Pr2MoTe4O14 (P-1): calculated and measured properties

Volume
- calculated, DFT-r2SCAN: 16.33 Å³/atom
- lab: 16.03 Å³/atom (293 K, diffraction)